DFT results

formula	symmetry	case	lab value	method	remark	result
GaCsS₃(1 1 0) slab	P2₁/c	-	-	DFT (r2SCAN)	-	surface energy σ 0.11 J/m^2
Zr₂BaO₅(1 0 0) slab	Pnma	-	-	DFT (r2SCAN)	-	ionization potential (IP) 4.91 eV
tetradymite-type Sb₂Te₂Se	-	-	band gap 0.34 eV (296 K, optical transmission)	hybrid DFT (HSE06)	-	theoretical smallest direct gap 0.36 eV
NiMgGe₂O₆	C2/c	-	-	r2SCAN+U	-	net spin moment 0.00 μB/atom
Ag₄Sr₃Sb₄	Immm	-	-	DFT (r2SCAN)	-	bulk elastic modulus 54 GPa
OsAsP	P2/m	bands: hse06, direction: fastest, kelvin: 300, field: 100, length: 50, mass: 0.24	-	ensemble Monte Carlo (on r2SCAN's valleys corrected by HSE06, with an input set by hand)	with an input chosen by hand	μe along the field (Monte Carlo) 420 cm²/Vs
Sc₄CP₂	Pbam	-	-	DFT-PBEsol	-	density 3.46 g/cc; decomposition energy ΔEd (compound minus competing phases) 10 meV per atom; total density of states (TDOS) at EF 0.79 per eV per atom
V₂Ta₂BaO₁₁	R3̄m	-	-	DFT (r2SCAN)	-	ΔEf -2.99 eV/atom